Computed values

formula, symmetry, case, measured, functional, remark, result
orthorhombic SnHfGe2O8, "Cmmm, #65", -, -, PET-OMAD-S (machine-learned potential), without LO-TO splitting, highest-frequency Γ mode without LO–TO splitting 788 cm⁻¹
orthorhombic Pt5Rh, "Cmmm, #65", "+3% biaxial strain in (010), no Poisson relaxation", -, r2SCAN, -, density of states within about 0.2 eV of the Fermi energy 1.948 states/eV per atom; total energy per atom referenced to zero strain 45.05 meV/atom; mean biaxial stress (tension positive) 14.55 GPa
CsKPdICl3, Pm, -, -, PBEsol, -, E_form -1.37 eV/atom
Nb2PtAu, P4/mmm, -, -, LDA, -, frequency of the lowest Γ-point optical mode (negative values denote imaginary frequencies) 70.61 cm⁻¹
orthorhombic CdCaSrAsSb, "Cmc21, #36", +1% strain applied along the [100] axis, -, optB88-vdW, -, computed minimum vertical band gap 0.575 eV
rhombohedral CuCo3NiTa, "R3m, #160", -, -, EAM (force field), -, highest Γ-point phonon frequency of the simulation cell 457.1 cm⁻¹; mixing energy relative to TaNiCu4 and TaNiCo4 in the F-43m structure 7.574 meV/atom
rhombohedral TaAg3SSe3, "R3m, #160", -, -, PBEsol, -, static dielectric constant κ 5.9
rhombohedral ZnCs4Sb2, "R-3m, #166", -, -, PBEsol+SOC, -, conduction-band effective mass 0.26 mₑ
hexagonal NiZrSb, "P63mc, #186", in the unit cell of TiNiSb, -, HSE06, -, density of states within about 0.2 eV of the Fermi energy 0.245 states/eV per atom
L21 AlFeCo2, -, -1.5% strain applied along the [111] axis, "unstrained AlFeCo2 (Heusler, Fm-3m): saturation moment per atom = 1.3 μB", PBEsol, -, net magnetic moment μ 1.23 μB per atom
TaRhPt, P63/mmc, -, -, PET-MAD-S 1.6 (machine-learned potential), -, average volume per atom 15.6 A^3/atom
Sr2Sb2O7, Imma, -2.4% biaxial strain in the (001) plane, -, PBEsol, -, frequency of the lowest Γ-point optical mode (negative values denote imaginary frequencies) 49.01 cm⁻¹; direction-averaged optical dielectric constant 4.034; polarization-averaged long-wavelength refractive index 2.009
ZnScGaSe2STe, P1, -, -, MACE-MPA-0+D3(BJ) (machine-learned potential), -, average volume per atom 26.2 A^3/atom
tetragonal Li2NaKSe2, "P4mm, #99", -, -, PBEsol, -, bulk modulus B0 28 GPa
monoclinic K4H2ClBr, "P2/m, #10", pressurized to 2 GPa, -, r2SCAN+D3(BJ), -, computed bandgap energy 4.49 eV
tetragonal AgLaMgCa, "P4mm, #99", -, -, PET-OMat-S (machine-learned potential), -, E_form -0.19 eV/atom
hexagonal Nb2TaC3, "P-6m2, #187", -, -, PBEsol, -, density of states within about 0.4 eV of the Fermi energy 0.741 states/eV per atom; arithmetic mean of the Voigt and Reuss shear moduli 117.6 GPa; VRH Young's modulus 311.4 GPa; C11 493.0 GPa; C12 182.9 GPa; C13 147.5 GPa
trigonal Sn2Zn2LaBa, "P-3m1, #164", -, -, r2SCAN, -, room-temperature resistivity 111.0 μΩ cm
trigonal WPtCaO6, "P312, #149", -, -, r2SCAN, -, frequency of the lowest Γ-point optical mode (negative values denote imaginary frequencies) 103.5 cm⁻¹; direction-averaged optical dielectric constant 5.034; polarization-averaged long-wavelength refractive index 2.244; birefringence (ne − no) -0.580
MgSn2Zn4O7, R3m, -, -, HSE06, -, computed bandgap energy 0.00 eV
orthorhombic AlTa7, "Cmmm, #65", -, -, PBEsol, -, ρ_calc 15.47 g/cm^3; mean nearest-neighbor separation 2.806 Å; a-axis lattice constant 6.545 Å; unit-cell parameter b 9.205 Å; c-axis length 4.610 Å; Ta-site bond distance averaged over the first neighbor shell 2.943 Å
rhombohedral potassium hydrogen fluoride, "R-3m, #166", -, KHF2 (I4/mcm): highest zone-centre phonon = 1450 cm⁻¹ (infrared absorption between 90 and 293 K), PBEsol, doubtful: two programs disagree under PBEsol; without LO-TO splitting, highest-frequency Γ mode without LO–TO splitting 1580 cm⁻¹
triclinic Ga2Al2CaO7, "P-1, #2", -, -, B1WC, -, computed bandgap energy 4.89 eV
ZnNi2V2O8, Cmce, -, -, PBEsol, -, bulk modulus B0 139 GPa
rhombohedral KAsTe2, "R3m, #160", -, -, PET-MAD-S 1.6+D3(BJ) (machine-learned potential), -, E_form -0.51 eV/atom
tetragonal RhW, "P4/mmm, #123", -, -, r2SCAN, -, room-temperature resistivity 7.2 μΩ cm
cubic TiRaO3, "Pm-3m, #221", in the unit cell of RaHfO3, -, r2SCAN+D3(BJ)-ATM, -, computed bandgap energy 1.83 eV
Ta2TiCo9, P-3m1, "+3% biaxial strain in the (0001) plane, other dimensions held", -, PET-MAD-S 1.6 (machine-learned potential), without LO-TO splitting, highest-frequency Γ mode without LO–TO splitting 263 cm⁻¹
tetragonal CdSr4O5, "I4/mmm, #139", -, -, r2SCAN, -, average volume per atom 16.4 A^3/atom
rhombohedral Cd2YSbO6, "R3, #146", -, -, AM05, -, computed minimum vertical band gap 1.842 eV
trigonal ordered In0.5Ga0.5Bi, "P3m1, #156", -, -, r2SCAN, -, average volume per atom 35.3 A^3/atom
orthorhombic Al3RhCu2, "Cmmm, #65", -, -, PBEsol+DMFT, -, largest long-lived d-shell local moment in the paramagnetic state 0.000 Bohr magnetons; maximum instantaneous local moment of a d shell 1.078 Bohr magnetons; quasiparticle mass enhancement 1.025